First-principles data

compound, symmetry, method, remark, result, experiment
tetragonal SiS2, I-42d, PET-OMAD-S (machine-learned potential), -, volume 22 Å^3/atom, volume = 21.34 Å³/atom (diffraction)
alpha-GeSe, Pnma, rVV10, -, calculated energy band gap 0.8 eV, "band gap = 1.0 eV (single crystal, optical absorption)"
C2 Ge5 Pb1 Si6, R3m, N12, -, average DOS within approximately ±0.4 eV of the Fermi level 0.084 states/eV per atom, -
K1 Na1 Nb2 O6, Pm, r2SCAN, -, volume 13 Å^3/atom, -
In1 Mg1 Rh2, Fm-3m, r2SCAN, -, enthalpy of formation -0.6 eV per atom, -
Ba3 Ge2 Sr1 Te8, Pm, WC, -, volume 36 Å^3/atom, -
Ba2SrSc, P4mm, optB88-vdW, -, volume 46 Å^3/atom, -
Cd5 S1 Te4, R3m, HSE06, -, calculated smallest valence-to-conduction band gap at the same k-point 1.145 eV, -
Al2 Ge1 Mg1 O6, R3, HSE06, -, calculated smallest valence-to-conduction band gap at the same k-point 6.485 eV, -
As2 B4 In1 P3, R3m, MACE-MPA-0 (machine-learned potential), doubtful: it relaxed to a cell whose proportions differ from the given one's by over 8%, elastic tensor component C44 24.77 GPa; VRH Poisson's ratio 0.359; polycrystalline P-wave velocity 6.014 km s⁻¹; aggregate shear-wave velocity VS 2.819 km s⁻¹; Debye characteristic temperature from elastic data 385.1 K, -
Cs2NaCdF6, Fm-3m, WC, -, calculated energy band gap 0.0 eV, -
Au2 P2 Zr1, P-3m1, PET-OMat-S (machine-learned potential), -, enthalpy of formation -0.4 eV per atom, -
Be2CdHgSe4, I-4, PET-OMat-S+D3(BJ) (machine-learned potential), -, elastic tensor component C44 37.98 GPa; VRH Poisson's ratio 0.299; polycrystalline P-wave velocity 4.059 km s⁻¹; aggregate shear-wave velocity VS 2.172 km s⁻¹; Debye characteristic temperature from elastic data 258.4 K, -
B3As2Sb, I-4m2, PBEsol, -, volume 15 Å^3/atom, -
Ag2 Cu1 Sb1 Se4, I-42m, PBEsol, -, compression modulus 60 GPa, -
Au3 C1, R-3m, r2SCAN+rVV10, -, average DOS within approximately ±0.4 eV of the Fermi level 0.429 states/eV per atom, -